DFT results

r2SCAN run on tetragonal RuNbZr2 [P4/mmm] finished: states at the Fermi level = 0.90 per eV per atom
r2SCAN run on orthorhombic ZnLa2 [Cmcm] finished: nearest neighbours (La–Zn) = 3.18 Å
HSE06 run on triclinic TiGaIn2Br6 [P-1] finished: sizes of the largest moments within atomic spheres (Ti) = 0.86 μB
r2SCAN run on FeNi3Pt [P-1] finished: elastic constant (C45) = -23.8 GPa, elastic constant (C46) = -14.2 GPa, elastic constant (C56) = 6.1 GPa
r²SCAN+rVV10 run on Ag4Hg3Sn2Se9 [P1] finished: electrons per atom (filled shells, Ag 4d) = 9.8, band centre from the valence band top (filled shells, Ag 4d) = -3.34 eV, electrons per atom (filled shells, Hg 5d) = 9.9, band centre from the valence band top (filled shells, Hg 5d) = -6.78 eV, electrons per atom (filled shells, Sn 5s) = 1.3, band centre from the valence band top (filled shells, Sn 5s) = -8.21 eV
r²SCAN+rVV10 run on orthorhombic In2CsCl3 [Pmc21] finished: hole mass (along c) = 1.4 m_e, hole mass (along a) = 2.8 m_e, hole mass (along b) = 4.5 m_e
r2SCAN run on tetragonal PtIr3Rh12 [P4/mmm] finished: mean Bader charge (Rh) = 0.07 e, mean Bader charge (Ir) = -0.17 e, mean Bader charge (Pt) = -0.34 e
r2SCAN run on monoclinic Re3Na2S6 [C2/c] finished: volume = 20.2 Å³/atom; vs expt.: volume 19.76 Å³/atom (diffraction)